DFT results

We ran DFT (PBE) on RuNb$_{2}$N$_{3}$ (ruthenium niobium nitride) [P$\bar{6}$2m] and found that its mean atomic volume is 10.6 Å^3/atom.
We ran DFT (PBEsol) on RbMnSb [P4/nmm] (+3% biaxial strain in the (001) plane, other dimensions held) and found that its magnetic moment is 0.00 μ_B/atom.
We ran DFT (PBE) on Al$_{3}$PAsSb [P3m1] and found that its C$_{13}$ is 31.96 GPa, its C$_{33}$ is 130.7 GPa and its C$_{44}$ is 32.30 GPa.
We ran DFT (PBEsol) on H4 Ni1 Pt1 Rb4 [No. 123] and found that its mean atomic volume is 21.9 Å^3/atom.
We ran DFT (PBE) on TiSnSe$_{4}$ (titanium tin selenide) [I$\bar{4}$m2] (remark: without LO-TO splitting) and found that its ω$_{max}$(Γ) is 303 cm^-1.
We ran GW (G0W0 from PBEsol) on orthorhombic SiS$_{2}$ [Ibam] and found that its calculated direct gap E$_{g}$,dir is 4.809 eV.
We ran DFT (PBE) on W$_{2}$N (tungsten nitride) [P$\bar{3}$1m] ((0001) biaxial strain, ε = +1%) and found that its mean atomic volume is 12.6 Å^3/atom.
When zinc-blende AlN is calculated with r2SCAN meta-GGA, the mean atomic volume is 10.4 Å^3/atom. As measured, AlN (P63mc) has a volume of 10.43 Å³/atom (diffraction).
When Ta$_{2}$O$_{5}$ (tantalum oxide) [Pmmn] ((001) biaxial strain, ε = -0.5%) is calculated with DFT (PBE), the cell length a is 3.850 Å, the b-axis lattice constant is 13.06 Å, the cell parameter along the c axis is 3.917 Å, the calculated density is 7.451 g/cc, the average nearest-neighbor distance is 1.911 Å and the shortest Ta–X distance (X in the first shell) is 1.870 Å. Experimentally, unstrained Ta2O5 (orthorhombic) has a density of 8.02 g/cm³ (theoretical density).
When Li2Sr2CTe [Pmn21] (-0.8% uniaxial strain along [100]) is calculated with DFT (PBEsol), the CBM effective mass is 0.19 m_0.
We ran PBE+D3(BJ) on GaBNP [P$\bar{6}$m2] and found that its mean atomic volume is 14.8 Å^3/atom.
We ran r2SCAN meta-GGA on Ru2PdNi2Si10 [R3m] and found that its mean density of states in a window of roughly ±0.4 eV centred on E$_{F}$ is 0.288 states/eV per atom.
We ran DFT (PBEsol) on TiSiC$_{2}$ [P6$_{3}$mc] (remark: doubtful) and found that its m$_{h}$* (harmonic average over directions) is 1.558 m_0.
We ran DFT (PBE) on the Au-Pd-Sn compound Au$_{3}$Pd$_{4}$Sn$_{2}$ [P$\bar{3}$m1] (same cell size and shape as Au$_{3}$In$_{4}$Sn$_{2}$) and found that its mean density of states in a window of roughly ±0.2 eV centred on E$_{F}$ is 0.441 states/eV per atom.
We ran PBE+U on Al$_{2}$Eu$_{2}$GeS$_{7}$ [P$\bar{4}$2$_{1}$m] and found that its cell length a is 9.718 Å and its cell parameter along the c axis is 6.363 Å.
When GaCuSiO4 [Cc] ((001) biaxial strain, ε∥ = +1%, ε⊥ = 0) is calculated with r2SCAN+D4 (remark: doubtful), the m$_{h}$* (harmonic average over directions) is 5.140 m_0.